Calculated properties

Crystal & Symmetry & Case & Theory & Remark & Result & lab value \\
\hline
Fe3Co3Pt2 & Fmmm & - & r²SCAN & doubtful: it relaxed to a cell whose proportions differ from the given one's by over 8% & net magnetic moment μ 2.0 μB/atom & - \\
NaFe$_{2}$Sb$_{2}$ (100) surface & I4/mmm, tetragonal & 3.5 Å film & LDA & - & density of states within about 0.2 eV of the Fermi energy 0.556 states/eV per atom; spin polarisation in the vicinity of the Fermi level -53.32 %; largest single-site spin moment (m$_{max}$) 2.655 μB & - \\
CeIrGe$_{3}$ (100) surface & I4mm, tetragonal & 4.4 Å film & PBEsol+SOC & - & E$_{surf}$ 1.2 J/m² & - \\
Mn$_{3}$Rh (111) surface & Pm$\bar{3}$m, cubic & 8.2 Å film & PBEsol & - & E$_{surf}$ 2.6 J/m² & - \\
wolframite indium orthotantalate (001) surface & - & 7.8 Å film & TPSS & doubtful: it includes the strain energy of another functional's geometry & E$_{surf}$ 1.4 J/m² & - \\
In2SeS & P63mc & - & r²SCAN+D3(BJ)-ATM+SOC & - & theoretical minimum direct band gap 1.037 eV & - \\
TaNbO5 & C2/m & Zr substituting for Nb, 1 in 4 & r²SCAN & - & unit cell dimension a 13.83 Å; b-axis length 7.753 Å; length of lattice vector c 3.861 Å; average nearest-neighbor distance at the 6-coordinate dopant site 2.087 Å; ΔV/V (per-atom volumes) 1.618 % & - \\
Cr4BiSe8 & R-3m & - & HSE06 & - & largest single-site spin moment (m$_{max}$) 3.126 μB & - \\
Mg$_{5}$RhIn$_{2}$ & Amm2, orthorhombic & - & SevenNet-0 (machine-learned potential) & - & ΔH$_{f}$ -0.2 eV atom⁻¹ & - \\
Sn$_{2}$HfF$_{8}$ & - & Vac$_\text{Sn}^{0}$ defect in a sheet, 33-atom cell & PBEsol & - & conduction band minimum below the vacuum level 3.4 eV & - \\
germanium monophosphide & P$\bar{3}$m1, trigonal & 2D sheet, 2 layers & HSE06+D3(BJ) & - & theoretical minimum direct band gap 1.845 eV & bulk GeP (C2/m): band gap 0.9 eV \\
Y$_{2}$Ir$_{3}$Zn & R$\bar{3}$m, rhombohedral & - & r²SCAN & - & unit cell dimension a 5.496 Å; length of lattice vector c 12.19 Å & - \\
ordered CrSeCl$_{0.5}$I$_{0.5}$ & Pmm2, orthorhombic & S$_\text{I}$ defect, 1 in 4 & SevenNet-l3i5 (machine-learned potential) & doubtful: it includes the strain energy of another functional's geometry & substitutional energy 0.2 eV & - \\
alpha-dimagnesium tricarbide & - & - & HSE06 & - & unit cell dimension a 5.266 Å; b-axis length 6.395 Å; length of lattice vector c 3.717 Å & a = 5.279 Å (powder X-ray diffraction, on the paper's own axes) \\
IrZn$_{8}$ (100) surface & I4/mmm, tetragonal & 16.3 Å film & HSE06 & - & theoretical E$_{g}$ 0.0 eV & - \\
Ta8Co & I4/mmm & (110) surface, 13.5 Å film & HSE06 & doubtful: it includes the strain energy of another functional's geometry & E$_{surf}$ 2.7 J/m² & - \\
Ni$_{13}$Cu$_{3}$ & Amm2, orthorhombic & Li$_\text{Ni}$ defect (site 2 of 7), 1 in 26 & BEEF-vdW & - & density of states within about 0.4 eV of the Fermi energy 1.348 states/eV per atom; spin polarisation in the vicinity of the Fermi level -56.72 %; total spin magnetic moment of the cell 12.78 μB; largest single-site spin moment (m$_{max}$) 0.569 μB & - \\
FeCo6Pd & P3m1 & (11-20) surface, 6.3 Å film & r²SCAN & - & density of states within about 0.2 eV of the Fermi energy 0.746 states/eV per atom; spin polarisation in the vicinity of the Fermi level -62.95 %; largest single-site spin moment (m$_{max}$) 3.158 μB & - \\
antifluorite rubidium(I) oxide & - & - & HISS & - & theoretical E$_{g}$ 3.3 eV & - \\
ordered W$_{0.25}$Mo$_{0.75}$SeTe & - & 2D sheet & rMS-RPBEl & doubtful & conduction band minimum below the vacuum level 4.0 eV & - \\
LiLa2FeO6 & R-3 & Ba substituting for La, 1 in 8 & r²SCAN & not the ground state & unit cell dimension a 5.458 Å; length of lattice vector c 13.17 Å; average nearest-neighbor distance at the 9-coordinate dopant site 2.749 Å; ΔV/V (per-atom volumes) 1.011 % & - \\
Sc$_{2}$NiAl (110) surface & P4/mmm, tetragonal & 6.8 Å film & PBEsol+DMFT & - & maximum dynamically screened moment of a d shell in the paramagnetic state 0.139 μB; max. d-shell μ$_{inst}$ 1.040 μB; QP mass enhancement 1.087 & - \\
Ag$_{5}$Al & P4/mmm, tetragonal & Al$_\text{i}^{0}$ defect, 24-atom cell, Ag-rich & PBEsol & - & ΔE$_{f}$ 2.7 eV & - \\
BaMgCuAs2 & I-4m2 & neutral Cu vacancy, 25-atom cell, from the pure elements & PBEsol & - & ΔE$_{f}$ 1.0 eV & - \\
CaZn11 & I41/amd & neutral Zn vacancy (site 1 of 3), 24-atom cell & LDA & - & density of states within about 0.4 eV of the Fermi energy 0.225 states/eV per atom & - \\
MgCoGa$_{2}$ (010) surface & P2$_{1}$/c, monoclinic & 3.6 Å film & PBEsol & - & E$_{surf}$ 1.3 J/m² & - \\
V$_{2}$PtSi$_{2}$ & P4/mbm, tetragonal & - & rMS-RPBEl & - & density of states within about 0.4 eV of the Fermi energy 0.692 states/eV per atom & - \\
CuAl$_{5}$ & Pmmm, orthorhombic & - & HSE06 & - & theoretical E$_{g}$ 0.0 eV & - \\
Ga$_{6}$AlAsSb$_{6}$ & Imm2, orthorhombic & Te$_\text{Sb}$ defect (site 3 of 3), 1 in 12 & HSE06 & doubtful & substitutional energy 0.6 eV & - \\
HfZr$_{2}$SiC$_{4}$ (11$\bar{2}$0) surface & P3m1, trigonal & 3.4 Å film & HSE06 & - & conduction band minimum below the vacuum level 2.4 eV & - \\
ordered In$_{3}$Te$_{0.5}$Se$_{1.5}$S$_{2}$ & P1, triclinic & - & LDA & doubtful: it includes the strain energy of another functional's geometry & E$_{mix}$ (ref. In$_{3}$Se$_{2}$S$_{2}$ and In$_{3}$Te$_{2}$S$_{2}$, both C2/m) 0.972 meV/atom & - \\
4H-carborundum & - & S$_\text{C}$ defect (site 1 of 2), 1 in 16 & DSH & - & theoretical largest energy gap near the Fermi level 1.091 eV; theoretical highest occupied to lowest unoccupied eigenvalue gap 1.091 eV & undoped SiC (4H, P63mc): band gap 3.23 eV (indirect) \\